{"formula": "1T-titanium diselenide", "sg": "P-3m1", "case": "Li_{i} (q = 0) defect, -3.6% biaxial strain in the (0001) plane, 27-atom supercell", "xc": "PBE+D3(BJ)", "largest displacement magnitude among host-lattice atoms [Å]": 0.064}
{"formula": "rhombohedral molybdenum diselenide", "xc": "r2SCAN+rVV10", "theoretical largest Eg near the Fermi energy [eV]": 0.948, "theoretical E_gap (HOMO-LUMO) [eV]": 0.948, "lab value": "MoSe2 (3-layer polytype, R3m): optical gap = 1.51 eV (nanostructure, 2 layers, photoluminescence)"}
{"formula": "Nb2TaCN2", "sg": "I4mm", "xc": "DFT-r2SCAN", "volume per atom [Å³/atom]": 11.0}
{"formula": "MgPbO3", "sg": "R3c", "xc": "DFT-PBEsol", "theoretical lowest direct band-gap energy E_dir [eV]": 1.041}
{"formula": "TiPt8", "sg": "I4/mmm", "xc": "DFT-r2SCAN", "theoretical band gap Eg [eV]": 0.00}
{"formula": "(11-20) TiNb4AlC2 surface", "sg": "P-6m2", "case": "4.6 Å thick", "xc": "DFT-PBEsol", "work function [eV]": 3.71}
{"formula": "In4GaAlAs6", "sg": "Cm", "xc": "DFT-PBE", "lattice parameter along the a axis [Å]": 18.63, "b lattice parameter [Å]": 4.267, "length of lattice vector c [Å]": 8.534, "calculated density [g/cm^3]": 5.055, "nearest-neighbor distance averaged over all atoms [Å]": 2.591, "β (conventional cell) [deg]": 103.2}
{"formula": "Zr3TiO8", "sg": "I-42m", "case": "O_{i} (q = 0) defect, 24-site supercell", "xc": "HSEsol", "theoretical largest Eg near the Fermi energy [eV]": 4.689, "theoretical E_gap (HOMO-LUMO) [eV]": 4.689}
{"formula": "Cd2Sn2As3P", "sg": "C2", "xc": "DFT-PBE", "transverse elastic wave velocity in the polycrystal [km s⁻¹]": 2.142, "Debye temperature (elastic) [K]": 232.8}
{"formula": "InSb3Te6", "case": "two-dimensional crystal", "xc": "DFT-PBEsol", "remark": "doubtful", "electron affinity [eV]": 4.65}
{"formula": "AlGa3As3Sb", "sg": "Pmm2", "xc": "DFT-r2SCAN", "heat of formation [eV/atom]": -0.42}
{"formula": "Sc4COCl4", "case": "two-dimensional crystal", "xc": "DFT-PBEsol", "work function [eV]": 4.40}
{"formula": "Si2GeO6", "sg": "C222", "xc": "HSE06@PBE", "theoretical band gap Eg [eV]": 6.36}
{"formula": "β-MoSi2", "sg": "P6222", "xc": "DFT-PBEsol", "volume per atom [Å³/atom]": 13.2, "lab value": "MoSi2 (I4/mmm): volume = 13.42 Å³/atom (diffraction)"}
{"formula": "SnGe", "sg": "C2/m", "case": "biaxially strained by +4.5% in the (010) plane", "xc": "DFT-PBEsol", "near-Fermi-level density of states (DOS, window half-width ≈ 0.4 eV) [states/eV per atom]": 0.463}
{"formula": "WMoN2", "sg": "Cm", "xc": "r2SCAN+rVV10", "near-Fermi-level density of states (DOS, window half-width ≈ 0.4 eV) [states/eV per atom]": 0.439}